the beta-Sn$_3$N$_4$(0001) surface (film 6.9 angstroms in thickness) was studied in PBE+D3, where its conduction band minimum below the vacuum level equals 5.55 eV. moganite (SiO2) (space group C2/c) was studied in Tersoff (force field), where its volume per atom equals 14.1 Å³/atom. Experiment gives it a volume of 12.67 Å³/atom (298 K, diffraction). the TiPdSi(1 1 0) surface (space group #216) (film 6.2 angstroms in thickness) was studied in WC (remark: doubtful: it includes the strain energy of another functional's geometry), where its γ$_{surf}$ equals 2.32 J m-2. Within GGA-PBEsol, the (100) surface of CdMnS2 (space group Pmn21) (6.1 Å film) is found to have an ionization potential (IP) of 4.91 eV. the costibite CoSbS(1 0 0) surface (film 5.4 angstroms in thickness) was studied in GGA-PBE, where its net magnetic moment μ equals 0.16 μB per atom. Within r²SCAN, the $\mathrm{Se_{Te}}^{0}$ defect in GeSb$_2$Se$_2$Te$_2$ (space group #166) (28-atom supercell) (remark: doubtful: the cells may differ in a second way, such as a distortion that only some of them made, so their differences needn't come from the stated change) is found to have an average displacement of first-nearest-neighbor atoms away from the defect site of 0.079 Å and a maximum host-atom displacement of 0.212 Å. Within rev-vdW-DF2, the $\mathrm{As_{Se}}$ defect (next to 3 W) in TaWSe$_4$ (space group #187) (6.25% As doping, +0.5% biaxial strain in the (0001) plane) (remark: doubtful) is found to have a mean density of states in a window of roughly ±0.4 eV centred on E$_F$ of 0.481 states/eV per atom. WCoMo2 (space group C2/m) was studied in MACE-MPA-0 (machine-learned potential), where its K$_0$ equals 246 GPa. HfO$_2$ (space group #137) was studied in LAK (remark: doubtful: it includes the strain energy of another functional's geometry), where its enthalpy of formation equals -3.89 eV per atom. As measured, HfO2 (P21/c) has a formation enthalpy of -1145 kJ/mol (298 K, Barin thermochemical tables). the alpha-MoB$_2$(11-20) surface (space group #191) (film 7.6 angstroms in thickness) was studied in r²SCAN+rVV10 (remark: doubtful: it includes the strain energy of another functional's geometry), where its γ$_{surf}$ equals 2.60 J m-2. the Mo$_3$InTe$_3$(0001) surface (space group #176) (film 4.6 angstroms in thickness) was studied in GGA-PBEsol, where its work function Φ equals 4.55 eV. SnSi$_2$HfO$_8$ (space group #47) was studied in GGA-PBEsol, where its hole conductivity effective mass (directional harmonic mean) equals 1.500 m_0.